Calculated properties

At the DFT-PBE level, rock-salt InN (space group Fm-3m) shows a volume of 13.4 Å³ per atom. Experimentally, InN (P63mc) has a volume of 15.39 Å³/atom (diffraction).

At the MACE-MPA-0 (machine-learned potential) level, PbSi3C2Ge2 (space group P3m1) shows a volume of 16.9 Å³ per atom.

According to SevenNet-0 (machine-learned potential), Al2 O6 Sr1 Zr1 (space group No. 123) (6 GPa) has a volume of 10.1 Å³ per atom.

At the DFT (LDA) level, half-Heusler ZrNiSn (space group F-43m) shows a volume of 18.1 Å³ per atom. In the lab, it shows a volume of 18.91 Å³/atom (diffraction).